According to HSEsol, PbO2 (space group I41/amd) (+3% biaxial strain in the (100) plane, other dimensions held) has a strain energy per atom of 24.20 meV/atom and an average in-plane stress (tensile positive) of 7.791 GPa.
According to DFT-HSE06, N-Nb2O5 (space group C2/m) (+2% biaxial strain in the (001) plane) has a computed lowest direct bandgap of 3.438 eV, a hole effective mass (harmonic mean over directions) of 9.257 m₀, a strain energy per atom of 14.15 meV/atom and an average in-plane stress (tensile positive) of 7.757 GPa. In the lab, unstrained Nb2O5 (orthorhombic T-phase, Pbam) shows a band gap of 3.42 eV (powder, UV-vis spectroscopy).
According to r²SCAN+rVV10, Pd3Al (space group P63/mmc) has an average DOS within approximately ±0.2 eV of the Fermi level of 0.732 states/eV per atom.
At the PET-OMat-S (machine-learned potential) level, La3RuSn (space group Fmmm) shows a heat of formation of -0.45 eV atom⁻¹.
At the DFT-r2SCAN level, Zn2Hg3S2Te3 (space group Imm2) (at 6 GPa) shows an average DOS within approximately ±0.2 eV of the Fermi level of 0.318 states/eV per atom.
At the BEEF-vdW level, Ba3Mn2S6 (space group I4/mmm) (spins alternating (100) planes) shows an average DOS within approximately ±0.4 eV of the Fermi level of 0.321 states/eV per atom and a largest local magnetic moment (spin contribution) of 3.540 μB.
According to DFT-PBEsol, Mn2Pt2PdNi (space group P4mm) has an atomic volume of 13.7 A^3/atom.
At the DFT-HSE06 level, stannite-type Cu2ZnGeS4 shows a computed energy gap of 1.77 eV. Measurements on Cu2ZnGeS4 (I-42m) find a band gap of 2.25 eV (stannite, 300 K, direct).
According to evGW0@r²SCAN, Ca5Bi2O2 (space group P4/mmm) (+3.6% biaxial strain in the (001) plane, other dimensions held) has an onset of the high-absorption region (α ≥ 10/μm) of 2.779 eV, a reflectance at 589 nm of 22.85 %, a refractive index n (λ = 589 nm) of 2.831, an extinction coefficient κ (λ = 589 nm) of 0.000, a refractive index n (λ = 193 nm) of 1.338 and an extinction coefficient κ (λ = 193 nm) of 2.227.
According to MACE-MPA-0 (machine-learned potential), Co2Pd2Ni3 (space group Cm) has a heat of formation of 0.05 eV atom⁻¹.
At the r²SCAN+rVV10 level, MgSnSSe (space group P63mc) (on the lattice of CdSnSSe) shows an onset of the high-absorption region (α ≥ 10/μm) of 2.310 eV, a reflectance at 589 nm of 27.80 %, a refractive index n (λ = 589 nm) of 3.208, an extinction coefficient κ (λ = 589 nm) of 0.256, a refractive index n (λ = 193 nm) of 1.759 and an extinction coefficient κ (λ = 193 nm) of 1.401.
According to PET-OMat-S (machine-learned potential), Fe5CoNi6 (space group Cmmm) has a bulk modulus B of 176 GPa.